Q: What does HSE06 hybrid DFT give for layered LiNbO₂ (+2.4% biaxial strain in the (11-20) plane, other dimensions held)?
A: The theoretical direct band gap is 2.209 eV.

Task: estimate the PET-OMAD-S+D3(BJ) (machine-learned potential) result for Sn2GeS2Se4 (space group P3m1) (remark: doubtful: it relaxed to a cell whose proportions differ from the given one's by over 8%).
Answer: ΔEf -0.3 eV per atom

Q: What does MACE-MPA-0 (machine-learned potential) give for B20 NiSi (space group P213) (-1% biaxial strain in the (001) plane)?
A: The volume is 11 Å3/atom.
Experiment gives unstrained NiSi (Pnma) a volume of 12.09 Å³/atom (diffraction).

Q: What does DFT-LDA give for trigonal CsZnInF₆ (space group P312)?
A: The volume is 18 Å3/atom.